## rhombohedral Zn5HgTe6 (space group R3, No. 146), substitutional gallium impurity at the zinc site (site 1 of 3), 1 of 10 replaced
r²SCAN results
computed widest gap near the Fermi level: 0.925 eV
computed gap between filled and empty levels: 0.000 eV

## HfSi2C3 (space group P3m1), Al substituting for Si (site 4 of 4), 25% Al
HSE06 results
remark: doubtful
computed widest gap near the Fermi level: 0.711 eV
net spin moment of the cell: 0.120 μB
largest spin moment on one atom: 0.054 μB

## Sr2GeTe4 (space group Ama2), neutral Te vacancy (site 1 of 3), 28-atom cell
HSE06 results
computed widest gap near the Fermi level: 1.148 eV
computed gap between filled and empty levels: 1.148 eV

## triclinic Sc2Te3 (scandium sesquitelluride) (space group P-1, No. 2)
r2SCAN+D3(BJ) results
computed widest gap near the Fermi level: 0.386 eV
computed gap between filled and empty levels: 0.386 eV

## monoclinic TlKRb2I4 (space group P2/m, No. 10), neutral lithium in an interstitial position, 32-atom supercell
r²SCAN results
computed widest gap near the Fermi level: 2.654 eV
computed gap between filled and empty levels: 1.069 eV

## rhombohedral ScY3O6 (space group R-3, No. 148), substitutional sodium impurity at the scandium site (site 1 of 2), 1 of 4 replaced
r2SCAN+rVV10 results
computed widest gap near the Fermi level: 4.931 eV
computed gap between filled and empty levels: 0.000 eV

## rhombohedral Te4O9 (space group R-3, No. 148), substitutional selenium impurity at the oxygen site (site 2 of 3), 1 of 18 replaced
DD-r2SCANH results
computed widest gap near the Fermi level: 3.270 eV
computed gap between filled and empty levels: 3.270 eV

## double perovskite strontium aluminum tantalate
r2SCAN+SOC results
computed widest gap near the Fermi level: 4.073 eV
computed gap between filled and empty levels: 4.073 eV

## CaWO4 (space group C2/c), Zr substituting for Ca, 1 in 4
HSE06 results
remark: doubtful: the moment doesn't fit the electron count, so bands are partly filled on this k-mesh
computed widest gap near the Fermi level: 3.073 eV
computed gap between filled and empty levels: 0.000 eV
net spin moment of the cell: 1.5 μB
largest spin moment on one atom: 0.773 μB

## Cd5ZnSTe5 (space group P3m1)
HSE06 results
computed widest gap near the Fermi level: 1.176 eV
computed gap between filled and empty levels: 1.176 eV

## Mg3Nb6O11 (space group P-3m1)
DD-RSH-CAM results
computed widest gap near the Fermi level: 1.586 eV
computed gap between filled and empty levels: 1.586 eV

## ilmenite-type magnesium metagermanate (space group R-3, No. 148), substitutional phosphorus impurity at the oxygen site, 1 of 24 replaced
GGA-PBEsol results
remark: doubtful
computed widest gap near the Fermi level: 1.392 eV
measured: undoped MgGeO3 (Pbca): optical gap 5.68 eV (polycrystal, 295 K, diffuse reflectance)